r2SCAN+D3 gives dolomite calcium magnesium carbonate a unit-cell edge length a of 4.799 angstrom and a unit cell dimension c of 15.837 angstrom. Experimentally, CaMg(CO3)2 (R-3) has a = 4.842, c = 15.95 Å (dolomite).
OFR2 gives D024 Ni3Ti a unit-cell edge length a of 5.041 angstrom and a unit cell dimension c of 8.211 angstrom. As measured, Ni3Ti (P63/mmc) has a = 5.093, c = 8.276 Å (η, D0_24).
r2SCAN meta-GGA gives AlB2-type magnesium diboride a unit-cell edge length a of 3.067 angstrom and a unit cell dimension c of 3.502 angstrom. Measurements on MgB2 (P6/mmm) find a = 3.086, c = 3.524 Å (hexagonal).
r2SCAN0 predicts that beta′-ZnCu has a unit-cell edge length a of 2.931 angstrom. As measured, ZnCu (Pm-3m) has a = 2.951 Å (CsCl type (B2)).
optB88-vdW predicts that HT-lithium cobalt oxide has a unit-cell edge length a of 2.840 angstrom and a unit cell dimension c of 13.928 angstrom. Measurements on it find a = 2.817, c = 14.065 Å (O3 layered alpha-NaFeO2 type, 295 K, hexagonal setting, powder neutron diffraction).
LAK gives rhombohedral nickel subsulfide a unit-cell edge length a of 5.788 angstrom and a unit cell dimension c of 7.223 angstrom. Experiment gives it a = 5.746, c = 7.134 Å (heazelwoodite, rhombohedral).
DFT-LDA predicts that wurtzite-stannite CdLi2GeS4 has a unit-cell edge length a of 7.625 angstrom, a unit-cell parameter b of 6.697 angstrom and a unit cell dimension c of 6.281 angstrom. As measured, it has a = 7.737, b = 6.85, c = 6.369 Å (single crystal, 295 K, single-crystal X-ray diffraction, on the paper's own axes).
r2SCANh gives VLaI5O16 in P2_1/c a unit-cell edge length a of 7.505 angstrom, a unit-cell parameter b of 18.068 angstrom, a unit cell dimension c of 12.662 angstrom and a β of 124.23 deg.
B3LYP predicts that Na2MoO4 in Fd-3m has a unit-cell edge length a of 9.171 angstrom. Experiment gives it a = 9.109 Å (298 K, time-of-flight neutron powder diffraction).
optB88-vdW predicts that Ir (iridium) has a unit-cell edge length a of 3.880 angstrom. As measured, it has a = 3.838 Å (fcc).
B3LYP gives NaSb in P21/c a unit-cell edge length a of 6.924 angstrom, a unit-cell parameter b of 6.394 angstrom, a unit cell dimension c of 12.761 angstrom and a β of 117.53 deg. When NaSb (P21/c) is measured, a = 6.8, b = 6.34, c = 12.48 Å (experimental cell quoted from Crystal Structures 1, on the paper's own axes).
HSE06 hybrid DFT predicts that perite BiPbO2Cl has a unit-cell edge length a of 5.647 angstrom, a unit-cell parameter b of 12.587 angstrom and a unit cell dimension c of 5.583 angstrom. In the lab, BiPbO2Cl (Cmcm) shows a = 5.627, b = 12.425, c = 5.575 Å (diffraction, on the paper's own axes).
optB86b-vdW predicts that Ca5(PO4)3F in P63/m has a unit-cell edge length a of 9.368 angstrom and a unit cell dimension c of 6.867 angstrom. As measured, Ca5(PO4)3F (P63/m) has a = 9.374 Å (apatite).
DFT-LDA predicts that Sm-211 (CuSm2BaO5) has a unit-cell edge length a of 12.163 angstrom, a unit-cell parameter b of 5.660 angstrom and a unit cell dimension c of 7.156 angstrom. In the lab, it shows a = 12.405, b = 5.744, c = 7.283 Å (diffraction, on the paper's own axes).
DFT (PBEsol) predicts that hauerite (MnS2) in Pa-3 has a unit-cell edge length a of 5.440 angstrom. Experiment gives it a = 6.097 Å (pyrite, C2).
OFR2 predicts that CaC2-type lutetium dicarbide in I4/mmm has a unit-cell edge length a of 3.531 angstrom and a unit cell dimension c of 6.006 angstrom. When it is measured, a = 3.563, c = 5.964 Å (diffraction).
BEEF-vdW predicts that fcc calcium in Fm-3m has a unit-cell edge length a of 5.563 angstrom. Experiment gives Ca (Fm-3m) a = 5.57 Å (fcc, 298 K).
optB88-vdW predicts that DyAs in Fm-3m has a unit-cell edge length a of 5.800 angstrom. As measured, DyAs (Fm-3m) has a = 5.794 Å (NaCl type).
OFR2 gives delta3-molybdenum mononitride a unit-cell edge length a of 5.712 angstrom and a unit cell dimension c of 5.640 angstrom. As measured, it has a = 5.725, c = 5.608 Å (hexagonal, superstructure cell with doubled axes).
optB86b-vdW predicts that TiCu3LiS4 in P-43m has a unit-cell edge length a of 5.462 angstrom. Experiment gives it a = 5.506 Å (single crystal, 293 K, single-crystal X-ray diffraction).
revTPSS gives AuNb3 in Pm-3n a unit-cell edge length a of 5.189 angstrom. As measured, AuNb3 (Pm-3n) has a = 5.202 Å (A15).
r2SCAN+U predicts that Fe2SiO4 in Pnma has a unit-cell edge length a of 10.502 angstrom, a unit-cell parameter b of 6.102 angstrom and a unit cell dimension c of 4.832 angstrom. As measured, it has a = 10.488, b = 6.098, c = 4.822 Å (neutron powder diffraction, on the paper's own axes).
HSE06 hybrid DFT predicts that RbCaF3 (rubidium calcium fluoride) in Pm-3m has a unit-cell edge length a of 4.480 angstrom. When it is measured, a = 4.445 Å (diffraction).
revPBE predicts that Heusler GaVNi2 has a unit-cell edge length a of 5.839 angstrom. When GaVNi2 (Fm-3m) is measured, a = 5.806 Å (diffraction).
rev-vdW-DF2 predicts that orthorhombic YFeO3 in Pnma has a unit-cell edge length a of 5.631 angstrom, a unit-cell parameter b of 7.570 angstrom and a unit cell dimension c of 5.252 angstrom. In experiments on it, a = 5.594, b = 7.612, c = 5.281 Å (orthorhombic perovskite, powder, 300 K, Pnma setting, XRD Rietveld refinement, on the paper's own axes).
optB86b-vdW predicts that tetragonal FeTe in P4/nmm has a unit-cell edge length a of 3.702 angstrom and a unit cell dimension c of 6.419 angstrom. In the lab, FeTe (P4/nmm) shows a = 3.82, c = 6.28 Å (tetragonal PbO-type, 300 K, powder XRD).
HSE06+D3 gives ThRh3 in Pm-3m a unit-cell edge length a of 4.026 angstrom. In experiments on it, a = 4.11 Å (AuCu3 type, polycrystal, 298 K, about 2% off stoichiometry, Rh-poor, X-ray powder diffraction).
r2SCAN+D3 gives γ-silicon nitride a unit-cell edge length a of 7.706 angstrom. When it is measured, a = 7.8 Å (γ, powder, X-ray diffraction).
HSE06 hybrid DFT gives BaCrO4 (barium chromate) in Pnma a unit-cell edge length a of 9.081 angstrom, a unit-cell parameter b of 5.608 angstrom and a unit cell dimension c of 7.354 angstrom. In the lab, it shows a = 9.103, b = 5.526, c = 7.337 Å (diffraction, on the paper's own axes).
PBE+D3 gives IrEuGe3 in I4mm a unit-cell edge length a of 4.397 angstrom and a unit cell dimension c of 10.040 angstrom. In the lab, it shows a = 4.43, c = 10.041 Å (tetragonal BaNiSn3-type, powder XRD).
r2SCAN+D4 gives Heusler SnMnPd2 a unit-cell edge length a of 6.370 angstrom. Measurements on SnMnPd2 (Fm-3m) find a = 6.38 Å (L21, 298 K).
r2SCAN0 gives Ti10SrBa9O30 in P4 a unit-cell edge length a of 8.811 angstrom and a unit cell dimension c of 8.130 angstrom.